Calculated properties

* LaRhPdGe2 (space group I-4m2, tetragonal): r2SCAN meta-GGA average volume per atom 19.1 A^3/atom
* Co2TaSe2 (space group Pnma, orthorhombic): r²SCAN+rVV10 average volume per atom 17.1 A^3/atom
* luzonite Ga0.75Al0.25As: r2SCAN meta-GGA average volume per atom 22.8 A^3/atom
* Ti2CdN (space group P63/mmc), no spin: r2SCAN meta-GGA average volume per atom 14.2 A^3/atom
* PrMn2Ge2 (space group I4/mmm): r2SCAN meta-GGA average volume per atom 19.2 A^3/atom
* Ti2Rh5Al (space group Pbam, orthorhombic): r2SCAN meta-GGA average volume per atom 13.9 A^3/atom
* Ag2PbO2 (space group C2/c, monoclinic): r²SCAN+rVV10 average volume per atom 17.1 A^3/atom; vs experiment: volume = 17.30 Å³/atom (diffraction)
* KWTeO4F3 (space group P21/c, monoclinic), NSP calculation: r2SCAN meta-GGA average volume per atom 15.3 A^3/atom
* Sc16HfCo24Ir7 (space group C2/m, monoclinic): r2SCAN meta-GGA average volume per atom 14.5 A^3/atom
* HfTaGaC (space group P-3m1, trigonal): r2SCAN meta-GGA average volume per atom 15.1 A^3/atom
* HfCuGa (space group P63/mmc, hexagonal): r2SCAN meta-GGA average volume per atom 16.0 A^3/atom
* K2Co3V2O8(OH)2 (space group C2/m, monoclinic): r²SCAN+U average volume per atom 12.1 A^3/atom
* Zr3NbC4 (space group R-3m, rhombohedral): revTPSS average volume per atom 12.4 A^3/atom
* LaRhHg2 (space group Cmcm): r2SCAN meta-GGA average volume per atom 22.8 A^3/atom
* LiPd7 (space group Fm-3m, cubic): r2SCAN meta-GGA average volume per atom 14.6 A^3/atom
* Ba3TeO6 (space group R-3): r2SCAN meta-GGA average volume per atom 17.1 A^3/atom